Simulation summary

1. Ca2LaRuO6 (R-3, no. 148), Ir on the Ru site, substituted fraction x = 1/4: r²SCAN unit-cell edge length a 5.924 Å, c-axis lattice parameter 13.92 Å, avg. dopant–NN distance (6 neighbors) 1.983 Å, relative variation of the volume per atom 0.250 %
2. TaMo3Se8 (Pm, no. 6), Bi on the Mo site (site 3 of 3), substituted fraction x = 1/6: r²SCAN+rVV10 unit-cell edge length a 6.741 Å, length of lattice vector b 3.465 Å, c-axis lattice parameter 11.79 Å, avg. dopant–NN distance (6 neighbors) 2.801 Å, relative variation of the volume per atom 6.051 %
3. In5As3S3 (Pm, no. 6), Cd on the In site (next to 4 As), substituted fraction x = 1/15: r²SCAN+D3(BJ) (remark: doubtful: it includes the strain energy of another functional's geometry) substitution energy E_sub 1.12 eV
4. LaNiBi (F-43m), (110) surface, 11.7 Å film: r²SCAN+rVV10 γ_surf 1.14 J/m2
5. Nb3Cu2(110) surface (I4/mmm, no. 139), t_film = 9.2 Å: PET-MAD-S 1.6 (machine-learned potential) γ_surf 2.01 J/m2
6. D019 WIr3 (P63/mmc), Ti substituting for Ir, 1 in 18: LDA density of states within about 0.4 eV of the Fermi energy 0.652 states/eV per atom
7. Ta2WMo6(110) surface (C2/m, no. 12), t_film = 8.4 Å: r²SCAN workfunction 3.98 eV
8. Ag2GeS3 (Cmc21, no. 36), Se on the S site (next to 1 Ge), substituted fraction x = 1/24: PBEsol calculated widest DOS gap near the Fermi level EF 0.361 eV, calculated occupied-unoccupied gap 0.361 eV [experiment: undoped Ag2GeS3 (Cmc21): band gap 1.98 eV (optical absorption edge)]
9. FeCoAl2, (110)-cut slab, ~8 Å thick: r²SCAN net magnetic moment μ 0.52 μB/atom
10. Ba4Sb3 (I-43d, no. 220), neutral Sb interstitial, 28-atom supercell: PBEsol density of states within about 0.4 eV of the Fermi energy 0.529 states/eV per atom
11. YRhAuAg (Pmmm), neutral Rh vacancy, 32-atom cell, from the pure elements: HSE06 (remark: doubtful: it includes the strain energy of another functional's geometry) E_f 1.97 eV
12. GaN (P-6m2, no. 187): rev-vdW-DF2 elastic stiffness c44 15.24 GPa, Poisson's ratio (Hill) 0.289 [experiment: GaN (P63mc): Poisson's ratio 0.23 (biaxial strain, survey of literature data, x-ray lattice strain)]
13. AgCu8In3 (P3m1, no. 156), Ge on the In site (next to 3 Ag, 12 Cu and 1 In), substituted fraction x = 1/9: vdW-DF2 (remark: doubtful: it includes the strain energy of another functional's geometry) substitution energy E_sub 0.44 eV
14. LiNb3O8 (Cm, no. 8), Pb on the Li site, substituted fraction x = 1/4: MS1 (remark: doubtful: the moment doesn't fit the electron count, so bands are partly filled on this k-mesh) calculated widest DOS gap near the Fermi level EF 1.750 eV, calculated occupied-unoccupied gap 0.000 eV [experiment: undoped LiNb3O8 (P21/c): band gap 3.76 eV (powder, diffuse reflectance)]
15. Y2Rh3PdIn2 (P3m1, no. 156), neutral Pd antisite on the Y site (next to 6 In, 1 Pd and 7 Rh), 32-atom supercell: HISS density of states within about 0.4 eV of the Fermi energy 0.402 states/eV per atom
16. BaSn2O3 (Pnna, no. 52): HSE06 calculated widest DOS gap near the Fermi level EF 1.502 eV, calculated occupied-unoccupied gap 1.502 eV
17. SnPb2Ge2Si (Cm): SevenNet-l3i5 (machine-learned potential) (remark: doubtful: it relaxed to a cell whose proportions differ from the given one's by over 8%) atomic volume 30.8 Å³ per atom
18. WVS4 (Pmma): r²SCAN density of states within about 0.4 eV of the Fermi energy 0.447 states/eV per atom
19. beta-MgMoO4, Sb on the Mo site (site 2 of 2), substituted fraction x = 1/4: SOGGA11 cell spin magnetic moment 1 Bohr magnetons, largest atomic spin magnetic moment 0.222 Bohr magnetons
20. YTlSeTe (R3m, no. 160), neutral Tl-site vacancy, 28-atom supercell: r²SCAN average nearest-neighbor outward relaxation at the defect site -0.043 Å, displacement d_max of the most displaced host atom 0.118 Å
21. FePd2Au (P4/mmm, no. 123): PBEsol aggregate compressional wave velocity VP 4.490 km/s, vt (polycrystal) 2.127 km/s, Debye temperature derived from elastic moduli 292.1 K
22. Ca2HgI4 (R-3m), neutral Ca vacancy, 28-atom cell: LDA calculated widest DOS gap near the Fermi level EF 1.217 eV, calculated occupied-unoccupied gap 1.056 eV
23. WMo3Se4Te4, sheet: HSE06 (remark: doubtful) electron affinity χ 4.05 eV
24. PbFCl-type CaFCl, neutral F-site vacancy, 48-atom supercell: PBEsol cell spin magnetic moment 1 Bohr magnetons, largest atomic spin magnetic moment 0.045 Bohr magnetons